Simulation summary

Calculations on Al$_{2}$As$_{3}$Ga$_{2}$P in No. 115 (under biaxial strain of +1% in the (001) plane, other dimensions fixed) with LDA yield a calculated band gap E$_{g}$ of 0.97 eV. With PBEsol, we obtain for SnZnTe2 in R-3m (at 4 GPa) a calculated band gap E$_{g}$ of 0.00 eV. With PBE, we obtain for SiSn in F-43m a calculated band gap E$_{g}$ of 0.39 eV. Calculations on S$_{3}$SeSn$_{6}$Te$_{2}$ in No. 12 with LDA yield a calculated band gap E$_{g}$ of 0.00 eV. In the lab, unstrained Cu2Se (phase not stated) shows a band gap of 1.2 eV (298 K, direct). With PBEsol, we obtain for cuprous selenide in No. 166 (lattice parameters set to Cu$_{2}$S values) a calculated band gap E$_{g}$ of 0.45 eV. With PBE0@PBE, we obtain for cubic rubidium selenide (+0.8% biaxial strain parallel to (110)) a calculated band gap E$_{g}$ of 3.29 eV. In the lab, Au (Fm-3m) at ambient pressure shows a band gap of 0 eV (a metal, no gap). Calculations on gold (at 7.5 GPa) with LDA yield a calculated band gap E$_{g}$ of 0.00 eV. With PBEsol, we obtain for Co$_{3}$RuSi$_{8}$ in No. 65 (at 5 GPa) a calculated band gap E$_{g}$ of 0.00 eV.